Simulation summary

## 6H-perovskite MgBa3Sb2O9
DFT (r2SCAN) results
cell volume per atom: 14.3 Å3/atom
observed: volume 14.21 Å³/atom (diffraction)

## Mo2NpK3O10 (space group #2)
DFT (r2SCAN) results
cell volume per atom: 17.7 Å3/atom

## FeNiAs (space group P4/nmm)
DFT (PBE) results
cell volume per atom: 12.8 Å3/atom

## ScCaO3 (space group #62)
DFT (r2SCAN) results
cell volume per atom: 12.6 Å3/atom

## lutetium hafnate (space group #2), without spin polarization
DFT (r2SCAN) results
cell volume per atom: 12.4 Å3/atom

## lutetium oxybromide (space group #166)
r²SCAN+rVV10 results
cell volume per atom: 19.6 Å3/atom
observed: LuOBr (P4/nmm): volume 19.73 Å³/atom (293 K, diffraction)

## Cr3GeO6 (space group #148)
r²SCAN+U results
cell volume per atom: 11.1 Å3/atom

## Co3FeMn2Si3 (space group #38)
DFT (r2SCAN) results
cell volume per atom: 11.8 Å3/atom